Calculated properties

According to PBE0+D3(BJ), a zinc atom occupying a lithium lattice site (ZnLi) in griceite (LiF) (1 in 27) has a calculated maximum gap around the Fermi energy of 6.822 eV, a calculated energy separation between the highest filled and lowest empty states of 2.376 eV, a M_tot per cell of 1 Bohr magnetons and a maximum spin magnetic moment on a single atom of 0.233 Bohr magnetons. As measured, undoped LiF (Fm-3m) has a band gap of 13.6 eV (direct).
At the DFT (PBEsol) level, the (001) surface of orthorhombic TiNiSi in Pnma (7.0 Å film) shows an average nearest-neighbor distance ⟨dNN⟩ of 2.370 Å, a film thickness measured between the outermost atomic centers of 5.649 Å and a minimum interatomic distance of 2.252 Å.
According to RPBE, tetrataenite (NiFe) has a magnetic moment per atom of 1.62 Bohr magnetons per atom. Experiment gives Fe0.5Ni0.5 (alloy, Fm-3m) a saturation moment per atom of 1.69 μB (experimental value quoted from Swartzendruber et al.).
According to RPBE, the Ti2CO(11-20) surface in R-3m (9.0 Å film) (remark: doubtful: it includes the strain energy of another functional's geometry) has a surface energy of 2.48 J/m².
At the r2SCAN+D3(BJ) level, Hg2SeTe in Pmc21 (remark: doubtful: it includes the strain energy of another functional's geometry) shows an E_form of -0.18 eV per atom.
According to DFT (PBEsol), Sc3In4GaBAl3N12 in P3 has a mean atomic volume of 12.5 Å3/atom.
According to DFT (PBEsol), PbSiGe2 in P3m1 has a mean atomic volume of 26.0 Å3/atom.
At the r2SCAN+rVV10 level, the anti-K2NiF4-type Ca4P2O(100) surface (4.5 Å film) shows an electron affinity of 1.89 eV.
According to DFT (r2SCAN), Pb substituting for Bi (site 2 of 2) in Bi2FeAlO6 in R3 (1 in 8) (remark: not the ground state) has a M_tot per cell of 19 Bohr magnetons and a maximum spin magnetic moment on a single atom of 4.095 Bohr magnetons.
At the DFT (PBE) level, an antimony atom occupying a hafnium lattice site (SbHf) in HfSnO4 in Cmmm (1 in 4) shows an a-axis lattice constant of 6.869 Å, a b-axis lattice constant of 6.900 Å, a lattice parameter c of 3.247 Å, a mean dopant–neighbour distance over the 6 closest atoms of 2.122 Å and an atomic volume change ΔΩ/Ω0 of 1.120 %.
According to rev-vdW-DF2, a freestanding sheet of ZrSSe in P3m1 (2 layers) has a cleavage energy Ecl of 0.33 J/m².
At the DFT (PBEsol) level, the 4H-SiC(10-10) surface (10.7 Å film, hydrogen-capped) shows an electron affinity of 2.53 eV.